Computed values

A (0001) film of AlN (about 15 Å thick, with scandium in place of the outermost aluminum) was studied in DFT (PBEsol), where its electron affinity equals 1.10 eV. Within optB88-vdW, a neutral Mo-on-Se antisite defect (Mo_Se) (site 1 of 7) in ordered NbMoS₀.₅Se₃.₅ (P3m1, No. 156) (36-site supercell) is found to have an electronic DOS in a window of about ±0.4 eV centered on the Fermi energy of 0.525 states/eV per atom. Within DFT (PBEsol), a neutral Si vacancy (V_Si) (site 2 of 2) in NbSi₂C₃ (P3m1, No. 156) (24 atoms per supercell, pure elements as reference) is found to have an E_f of 5.29 eV. Within DFT (PBEsol), ordered NiGe₀.₅Si₀.₅(010) (P2₁/m, No. 11) (5.1 Å thick layer) is found to have a surface energy γ of 1.85 J/m^2. Within DFT (PBEsol), V substituting for Hf in Ba2HfZrO6 (P4/mmm) (1 in 4) is found to have a M_tot per cell of 1 μB and a largest on-site spin moment of 0.917 μB. The (001) surface of rock-salt SnSe (Fm-3m) (8.9 Å film) was studied in hybrid DFT (HSE06), where its calculated Eg^dir equals 0.531 eV. As measured, bulk SnSe (orthorhombic (GeS-type, Pnma)) has a smallest direct gap of 1.07 eV (single crystal, 20 K, photoreflectance). Within DFT (r2SCAN), Si₂N₂O (Cmc2₁, No. 36) is found to have a conduction-band effective mass of 0.46 m₀. InAl2GaAs3Sb (Cm) was studied in DFT (r2SCAN), where its average distance from Ga to its 4 nearest neighbors equals 2.525 angstrom and its average distance from Al to its 4 nearest neighbors equals 2.534 angstrom. Within RPBE, ordered Cs₀.₅K₀.₅HF₂ (I422, No. 97) (remark: doubtful: the cell and its end members may not have kept one structure) is found to have an enthalpy of mixing ΔH_mix from the I4/mcm end members KHF₂ and CsHF₂ of 19.97 meV/atom. A sheet of ordered MoS₁.₂₅Se₀.₂₅Te₀.₅ (Cm, No. 8) (number of layers: 2) was studied in DFT (LDA) (remark: doubtful), where its VBM depth below vacuum equals 4.36 eV. Within DFT (PBEsol), a neutral Ti-on-Sr antisite defect (Ti_Sr) in ordered Sr₀.₅Ca₀.₅TiO₃ (I4̄2m, No. 121) (40 atoms per supercell, pure elements as reference) is found to have an E_f of 3.75 eV. Within SCAN, C54 TiGe₂ is found to have an electronic DOS in a window of about ±0.4 eV centered on the Fermi energy of 0.358 states/eV per atom. Within WC, a Nb substitutional on Zr (Nb_Zr) in t-ZrO₂ (substituted fraction x = 1/8) is found to have a M_tot per cell of 1 μB and a largest on-site spin moment of 0.737 μB. A Br substitutional on Se (Br_Se) (site 2 of 3) in a sheet of W₃Se₅S (substituted fraction x = 1/20) was studied in DFT (PBEsol) (remark: doubtful), where its substitutional energy equals 1.54 eV. A sheet of TaSnS₄ (P2/m, No. 10) (1-layer-thick film) was studied in rev-vdW-DF2, where its E_f equals -0.73 eV/atom. A sheet of ordered Sn₀.₅Ge₀.₅S (Pmc2₁, No. 26) (number of layers: 2) was studied in DFT (LDA) (remark: doubtful), where its VBM depth below vacuum equals 4.42 eV. MgZn₂O₃ (Cm, No. 8) was studied in DFT (PBEsol), where its E_f equals -1.89 eV/atom. Within DFT (PBEsol), a Hf substitutional on Al (Hf_Al) in Al₂PBi (R3̄m, No. 166) (biaxial ε∥ = -1.2% on (0001), 12.5% Hf) is found to have a lattice parameter a of 3.646 angstrom, a cell length c of 21.11 angstrom, an average bond length at the dopant site (3 nearest neighbors) of 2.555 angstrom and a ΔV_atom/V_atom of -0.085 %. Within DFT (PBEsol), Nb2AsP (Pc) is found to have a calculated E_LUMO − E_HOMO of 0.016 eV. Within DFT (PBEsol), the (11-20) surface of MnAsO3 (R3m) (10.9 Å film) is found to have a workfunction of 5.44 eV. A W substitutional on Mo (W_Mo) in TaMoS₂Se₂ (P6̄m2, No. 187) (substituted fraction x = 1/4) was studied in DFT (LDA), where its electronic DOS in a window of about ±0.4 eV centered on the Fermi energy equals 0.372 states/eV per atom. Within PBE+D3(BJ), ordered GaTe₀.₅Se₀.₂₅S₀.₂₅ (P3m1, No. 156) is found to have an atomic volume of 26.4 Å3/atom. Within DFT (PBEsol), MnP-type NiSi(100) (Pnma, No. 62) (10.2 Å thick layer) is found to have a workfunction of 4.89 eV. In experiments on NiSi (Pnma), the work function is 4.84 eV. Within PET-OMat-S (machine-learned potential), ordered K₄Zn₀.₅Hg₀.₅PAs (Pm, No. 6) is found to have a B0 of 15 GPa. PbSnS₂(101̄0) (R3̄m, No. 166) (4.8 Å thick layer) was studied in HSE06@PBE, where its calculated Eg^dir equals 1.426 eV. CdZn4Te5 (Cm) was studied in DFT (PBEsol), where its lattice parameter a equals 7.516 angstrom, its unit-cell parameter b equals 4.356 angstrom, its cell length c equals 17.98 angstrom, its calculated density equals 5.765 g cm⁻³, its ⟨dNN⟩ equals 2.641 angstrom and its average distance from Zn to its 4 nearest neighbors equals 2.643 angstrom. Within DFT (PBE), K2PbSiTe4 (C2/m) (remark: without LO-TO splitting) is found to have a highest Γ-point phonon frequency of 238 cm-1. Within optB88-vdW, TiGe₂O₆(001) (C2, No. 5) (5.9 Å thick layer) is found to have an electron affinity of 5.29 eV. Within HSE06@PBE, a sheet of In₃Se₂S (Cm, No. 8) (number of layers: 2) is found to have a calculated Eg^dir of 1.852 eV. Ti substituting for Al (site 3 of 6) in GaAl6P7 (Cm) (1 in 18) was studied in PET-OMat-S+D3(BJ) (machine-learned potential), where its substitutional energy equals 0.91 eV. A N substitutional on C (N_C) in ordered Si₁.₅Ge₀.₅C (I4̄m2, No. 119) (10% N doping) was studied in DFT (PBEsol), where its electronic DOS in a window of about ±0.4 eV centered on the Fermi energy equals 0.238 states/eV per atom. SiGe₂N₄ (P2₁/m, No. 11) was studied in MACE-MPA-0 (machine-learned potential), where its E_f equals -0.46 eV/atom.